Simulation summary

Crystal & Space group & Functional & Mean atomic volume [Å³/atom] & lab value \\
\hline
Gd3CuO6 & P-1 & r2SCAN+U & 13.4 & - \\
orthorhombic Ca$_{2}$Al$_{2}$Sn$_{2}$O$_{9}$ (calcium aluminum tin oxide) & Pbcn, no. 60 & r2SCAN+rVV10 & 12.2 & volume 12.25 Å³/atom (293 K, diffraction) \\
rhombohedral Al$_{4}$As$_{4}$CdSe & R3m, no. 160 & r2SCAN+rVV10 & 23.6 & - \\
As2TeSe2 & P21/c & r2SCAN+rVV10 & 27.6 & - \\
triclinic Li$_{5}$Mn$_{3}$Ti$_{2}$O$_{10}$ (lithium manganese titanium oxide) & P$\bar{1}$, no. 2 & r2SCAN+U & 9.6 & - \\
cubic LiCu$_{2}$ intermetallic & Fd$\bar{3}$m, no. 227 & DFT (r2SCAN) & 13.3 & - \\
monoclinic AgCdGaTe$_{3}$ (silver cadmium gallium telluride) & Cm, no. 8 & r2SCAN+rVV10 & 31.7 & - \\
monoclinic Zr$_{2}$TiN$_{2}$ (zirconium titanium nitride) & C2/m, no. 12 & DFT (r2SCAN) & 13.5 & - \\